| Formula | Space group | Theory | Volume [Å³/atom] | measured |
|---|---|---|---|---|
| willemite-II silicon nitride | - | LAK | 9.6 | Si3N4 (P63/m): volume = 10.42 Å³/atom (diffraction) |
| ordered ReSe0.75Te1.25 | Pm | r²SCAN+D3(BJ) | 23.4 | - |